Simulation summary

Compound  Symmetry  System  Method  Theoretical electronic band gap [eV]  expt.
cubic sodium tantalate  -  +1% (001) biaxial strain  HSE06@PBE  4.1  unstrained NaTaO3 (orthorhombic perovskite, Pnma): band gap = 4.0 eV
B5AlN6  R3  -1% uniaxial strain along [0001]  PBE  5.3  -
Mo3S8V  Imm2, No. 44  under +1.5% shear between [100] and [001]  PBE+D3(BJ)  0.0  -
CdMnSe2  Pm  +1% biaxial strain in the (100) plane  PBE0  2.8  -
GaIn2P3  P3m1, No. 156  -  GW (G0W0 from PBE)  1.2  -
hexagonal zinc telluride  P63mc, No. 186  -  PBE0@PBE  2.6  ZnTe (P63mc): band gap = 2.3 eV (nanostructure, micro-photoluminescence of single nanowires at room temperature)
zirconium titanate (ZrTiO4)  Cmmm, No. 65  -2.4% (100) biaxial strain  HSE06  3.7  unstrained ZrTiO4 (alloy, Pbcn): band gap = 3.65 eV (diffuse reflectance at room temperature)
1T-tin diselenide  P-3m1, No. 164  -  GW (G0W0 from PBE)  0.9  band gap = 1.03 eV (CdI2 type, single crystal, 77 K, indirect, forbidden transitions, phonon energy ignored, optical absorption edge)
BaCaO6Zr2  P4/mmm, No. 123  -  HSE06@PBE  5.1  -
skutterudite rhodium triantimonide  -  +1.2% (001) biaxial strain  PBE  0.0  -
Fe2Pd  P-3m1, No. 164  -  PBEsol  0.0  -
GaN4Sc2Y  P4mm, No. 99  lattice fixed to that of YSc2InN4  GW (G0W0 from PBEsol)  0.7  -